Experimentally, TiAl3 (I4/mmm) has a Debye temperature of 681 K (single crystal, 295 K, from elastic constants, ultrasonic velocities). L12 titanium trialuminide in Pm$\bar{3}$m was studied in EAM (force field), where its v$_L$ (polycrystal) equals 5.056 km s⁻¹, its shear sound speed (polycrystalline) equals 2.688 km s⁻¹ and its θ$_D$ from elastic constants equals 348.0 K.

Within PBE, In$_2$AsSb in P$\bar{4}$m2 (remark: doubtful: the k-mesh, or the interpolation on it, may be too coarse) is found to have a v$_L$ (polycrystal) of 3.572 km s⁻¹, a shear sound speed (polycrystalline) of 1.922 km s⁻¹ and a θ$_D$ from elastic constants of 198.8 K.

KHgCl$_3$ in Pm$\bar{3}$m was studied in optB88-vdW, where its v$_L$ (polycrystal) equals 3.588 km s⁻¹, its shear sound speed (polycrystalline) equals 1.734 km s⁻¹ and its θ$_D$ from elastic constants equals 186.2 K.

Experiment gives Au (Fm-3m) a longitudinal speed of sound of 3280 m/s, or 3.28 km/s (fcc, 293 K), a transverse speed of sound of 1.2 km/s (293 K, hard-drawn) and a Debye temperature of 175 K (Bloch-Grüneisen fit to resistivity). Within EAM (force field), Au in Fm-3m is found to have a v$_L$ (polycrystal) of 3.255 km s⁻¹, a shear sound speed (polycrystalline) of 1.197 km s⁻¹ and a θ$_D$ from elastic constants of 157.4 K.

LuYOsCu in F$\bar{4}$3m was studied in PET-MAD-S 1.6 (machine-learned potential), where its v$_L$ (polycrystal) equals 3.727 km s⁻¹, its shear sound speed (polycrystalline) equals 1.833 km s⁻¹ and its θ$_D$ from elastic constants equals 228.4 K.

Within PET-OMAD-S (machine-learned potential), B2 YAu in Pm-3m (on the lattice of YZn) is found to have a v$_L$ (polycrystal) of 3.671 km s⁻¹, a shear sound speed (polycrystalline) of 1.828 km s⁻¹ and a θ$_D$ from elastic constants of 218.5 K.

Pt7Cu in Fm-3m was studied in EAM (force field), where its v$_L$ (polycrystal) equals 4.298 km s⁻¹, its shear sound speed (polycrystalline) equals 1.898 km s⁻¹ and its θ$_D$ from elastic constants equals 261.6 K.

Within SevenNet-0 (machine-learned potential), vanadium monoboride in Fm$\bar{3}$m is found to have a v$_L$ (polycrystal) of 8.386 km s⁻¹, a shear sound speed (polycrystalline) of 4.396 km s⁻¹ and a θ$_D$ from elastic constants of 697.5 K.

Within PBEsol, CoRu in P4/mmm is found to have a v$_L$ (polycrystal) of 6.889 km s⁻¹, a shear sound speed (polycrystalline) of 3.955 km s⁻¹ and a θ$_D$ from elastic constants of 575.8 K.

Within PET-OMat-S (machine-learned potential), L12 ScPd3 in Pm-3m is found to have a v$_L$ (polycrystal) of 4.725 km s⁻¹, a shear sound speed (polycrystalline) of 2.343 km s⁻¹ and a θ$_D$ from elastic constants of 310.1 K.

PdFe in P4/mmm (on the lattice of NiFe) was studied in PBEsol, where its v$_L$ (polycrystal) equals 7.537 km s⁻¹, its shear sound speed (polycrystalline) equals 3.757 km s⁻¹ and its θ$_D$ from elastic constants equals 568.6 K.

As measured, Fe (Im-3m) has a longitudinal speed of sound of 5.85 km/s (polycrystal, 293 K) and a transverse speed of sound of 3200 m/s. As measured, Fe (phase not stated) has a Debye temperature of 469 K (1 to 20 K, calorimetric, low-temperature limit). Within PET-OMat-S (machine-learned potential), Fe in Fm-3m is found to have a v$_L$ (polycrystal) of 5.169 km s⁻¹, a shear sound speed (polycrystalline) of 3.331 km s⁻¹ and a θ$_D$ from elastic constants of 499.9 K.

Within r2SCAN, B2 ruthenium monosilicide is found to have a v$_L$ (polycrystal) of 7.142 km s⁻¹, a shear sound speed (polycrystalline) of 3.671 km s⁻¹ and a θ$_D$ from elastic constants of 528.7 K.

When ScN (Fm-3m) is measured, the Debye temperature is 721 K. rock salt scandium(III) nitride was studied in RPBE, where its v$_L$ (polycrystal) equals 9.688 km s⁻¹, its shear sound speed (polycrystalline) equals 6.017 km s⁻¹ and its θ$_D$ from elastic constants equals 869.9 K.

L12 ZrIr3 in Pm-3m was studied in PET-OMat-S (machine-learned potential), where its v$_L$ (polycrystal) equals 5.145 km s⁻¹, its shear sound speed (polycrystalline) equals 2.959 km s⁻¹ and its θ$_D$ from elastic constants equals 390.5 K.

When CoAl (Pm-3m) is measured, the Debye temperature is 630 K (calorimetric, adiabatic low-temperature calorimetry). B2 cobalt monoaluminide in Pm$\bar{3}$m was studied in CHGNet 0.3.0 (machine-learned potential), where its v$_L$ (polycrystal) equals 6.311 km s⁻¹, its shear sound speed (polycrystalline) equals 3.012 km s⁻¹ and its θ$_D$ from elastic constants equals 445.2 K.